Task: estimate the DFT-HSE06 result for ZnLa2 (P4/mmm).
Answer: volume per atom 31.0 Å³ per atom

Q: What does MN15 give for Ag2ZnSnS3Te (Cm)?
A: The volume per atom is 24.5 Å³ per atom.

Q: What does DFT (LDA) give for L12 Pd3Sn (Pm-3m) ((111)-plane biaxial strain: +1.5%)?
A: The strain energy is 6.617 meV per atom and the mean in-plane stress σ∥ (positive = tensile) is 4.458 GPa.

Q: What does GW (G₀W₀@PBEsol) give for MgCN2 (R-3m) ((0001)-plane biaxial strain: -1%)?
A: The calculated bandgap is 6.14 eV.

Q: What does DFT-PBEsol give for Ca2TiO4 (Pbam)?
A: The electron band mass is 1.83 m_0.

Task: estimate the PET-MAD-S 1.6 (machine-learned potential) result for InAl3As4 (P-43m).
Answer: average lattice thermal conductivity at 300 K 27.86 W/m-K and Tr(κL)/3 at 300 K with zero isotopic mass variance 27.93 W/m-K

Task: estimate the DFT-PBEsol result for Ba2Ca2Zn2Bi3As (Cm).
Answer: heat of formation -0.78 eV/atom

Q: What does DFT-HSE06 give for L12 Pt3Ga?
A: The heat of formation is -0.59 eV/atom.
When Pt3Ga (Pm-3m) is measured, the formation enthalpy is -165 kJ/mol (powder, direct synthesis calorimetry at 1373 K).

Q: What does B3PW91 give for MgCd3O4 (P-43m)?
A: The calculated min. direct gap is 2.136 eV.

Q: What does vdW-DF2 give for BaScCuS3 (Cmcm) (remark: doubtful: it includes the strain energy of another functional's geometry)?
A: The heat of formation is -1.86 eV/atom.

Q: What does PET-MAD-S 1.6+D3(BJ) (machine-learned potential) give for KTaN2 (I-42d)?
A: The lowest zone-centre optic mode frequency (negative when imaginary) is 83.06 1/cm.

Task: estimate the DFT (LDA) result for CsKS (R-3m).
Answer: lowest zone-centre optic mode frequency (negative when imaginary) 45.79 1/cm

Task: estimate the DFT-PBEsol result for Cd2Hg2SeS2Te (Pm).
Answer: Voigt–Reuss–Hill shear modulus 14.15 GPa, aggregate Young's modulus Y (VRH) 38.93 GPa, highest Γ-point phonon frequency of the simulation cell 262.2 1/cm, energy relative to the composition-weighted average of Cd2Hg2Se3Te and Cd2Hg2S3Te in their Pm forms 0.217 meV per atom, ν_VRH 0.375 and longitudinal sound speed in the polycrystalline material 3.268 km s⁻¹

Task: estimate the r2SCAN+D3(BJ) result for Ga4Te3Se (Pm).
Answer: lowest zone-centre optic mode frequency (negative when imaginary) 49.85 1/cm

Q: What does MS-B86bl give for ZrTiB4 (Immm)?
A: The electronic DOS in a window of about ±0.2 eV centered on the Fermi energy is 0.115 states/eV per atom.

Task: estimate the DFT-PBEsol result for LiScPtSn (F-43m).
Answer: volume per atom 16.7 Å³ per atom

Q: What does DFT-HSE06 give for NaScOsH6 (F-43m)?
A: The electron band mass is 0.93 m_0.

Q: What does DFT-HSE06 give for VGaFe2 (P4/mmm)?
A: The calculated bandgap is 0.00 eV.

Q: What does DFT-HSE06 give for La2GaSe (R-3m)?
A: The volume per atom is 29.8 Å³ per atom.

Q: What does DFT-r2SCAN give for Sc6Al2O (Fm-3m)?
A: The resistivity ρ at 300 K is 63.4 μΩ·cm.

Q: What does PBEsol+DMFT give for Hf2Ti2AsSb (I4mm)?
A: The long-time d-shell moment in the paramagnet (maximum over sites) is 0.218 μB, the max. instantaneous d moment is 1.654 μB and the m*/m_band is 1.207.

Q: What does DFT (LDA) give for YAuZnAl2 (I4mm)?
A: The volume per atom is 18.1 Å³ per atom.

Q: What does DFT-HSE06 give for Pd2Al (C2/m)?
A: The heat of formation is -0.88 eV/atom.

Task: estimate the SOGGA result for Pd4AuCuSn2 (Amm2).
Answer: electronic DOS in a window of about ±0.2 eV centered on the Fermi energy 0.429 states/eV per atom